Simulation summary

RbTlCuAuI4 (space group C2, no. 5) / rev-vdW-DF2 / volume per atom: 38.8 Å^3/atom
SrInN (space group P4/nmm, no. 129) / LDA / volume per atom: 19.6 Å^3/atom
CdMn2SnO6 (space group R3, no. 146) / PBEsol / volume per atom: 11.2 Å^3/atom
Sr6Cu2AuBi3 (space group Immm, no. 71) / BEEF-vdW / volume per atom: 32.9 Å^3/atom
BeZn3Te4 (space group P-43m, no. 215) / PBEsol+U+D3(BJ)-ATM / volume per atom: 25.7 Å^3/atom
Au3PSe4 (space group I-42m, no. 121) / HSE06 / volume per atom: 24.5 Å^3/atom
B4N2AsP (space group Pm, no. 6), 4.5 GPa / r2SCAN / volume per atom: 8.9 Å^3/atom
Nb2Se5 (space group C2/c, no. 15) / HSE06 / volume per atom: 25.1 Å^3/atom
MgCdZn3SSe4 (space group Cm, no. 8) / r2SCAN / volume per atom: 23.9 Å^3/atom
NaCaLaF6 (space group P3, no. 143), -3% isotropic strain within the (0001) plane / vdW-DF3-opt1 / volume per atom: 12.7 Å^3/atom
Zn2Cd2SeS2Te (space group Cm) / r2SCAN+D3(BJ)-ATM / volume per atom: 25.1 Å^3/atom
WCo5 (space group P-62m, no. 189) / HSE06 (remark: doubtful: the cell isn't fully relaxed) / volume per atom: 12.0 Å^3/atom
AgAlSeS (space group Cc) / MACE-MPA-0 (machine-learned potential) / volume per atom: 23.6 Å^3/atom
ScPdIn5 (space group P4/mmm, no. 123) / BEEF-vdW / volume per atom: 23.7 Å^3/atom
Mg2CdZn2O5 (space group R-3m, no. 166) / PBEsol / volume per atom: 10.2 Å^3/atom
BeZn3STe3 (space group R3m) / PET-MAD-S 1.6 (machine-learned potential) / volume per atom: 24.6 Å^3/atom
CeCuGe (space group P6_3/mmc, no. 194), -1.6% isotropic strain within the (0001) plane / AM05 / volume per atom: 19.5 Å^3/atom; vs measured: unstrained CeCuGe (P63/mmc): volume 21.15 Å³/atom (diffraction)
ZrSi2-type hafnium disilicide, 4 GPa / PBEsol / volume per atom: 15.4 Å^3/atom; vs measured: HfSi2 (Cmcm) at ambient pressure: volume 16.23 Å³/atom (diffraction)
Sn2Ge4SiC (space group Fmm2, no. 42) / SevenNet-l3i5 (machine-learned potential) / volume per atom: 22.8 Å^3/atom
BaSr3Ni4Si4 (space group I4mm), +2.25% biaxial strain in the (100) plane / HSE06 / volume per atom: 25.3 Å^3/atom
zinc-blende AlP (space group F-43m) / OFR2 / volume per atom: 20.4 Å^3/atom
wurtzite SiGe / r2SCAN / volume per atom: 21.3 Å^3/atom
PdAg (space group P-6m2, no. 187) / EAM (force field) / volume per atom: 15.8 Å^3/atom
Zr3Au2Ga (space group P4/mmm, no. 123) / HSE03+SOC / volume per atom: 19.1 Å^3/atom
PtNO2F6 (space group Cmmm, no. 65), 1 GPa / HSE06+D3(BJ) / volume per atom: 12.9 Å^3/atom
Pt5PdSi3 (space group Amm2, no. 38) / PBEsol / volume per atom: 14.3 Å^3/atom
GaAl3AsSb3 (space group Amm2, no. 38) / rev-vdW-DF2 / volume per atom: 28.6 Å^3/atom
MoPt2Au2 (space group P-3m1), +2% uniaxial strain along [1-100] / EAM (force field) / volume per atom: 16.1 Å^3/atom
InGaAlAs3 (space group P3m1), -1.5% uniaxial strain along [0001] / PBEsol+D3(BJ) / volume per atom: 23.7 Å^3/atom
Cs2S (space group Fm-3m) / WC / volume per atom: 42.3 Å^3/atom; vs measured: Cs2S (Pnma): volume 39.93 Å³/atom (diffraction)
fcc calcium (space group Fm-3m, no. 225), under uniaxial strain of +1.5% in the [111] direction / LDA / volume per atom: 38.3 Å^3/atom; vs measured: unstrained Ca (Fm-3m): volume 43.34 Å³/atom (diffraction)
ZrSe (space group Cmcm, no. 63) / SevenNet-l3i5 (machine-learned potential) / volume per atom: 20.1 Å^3/atom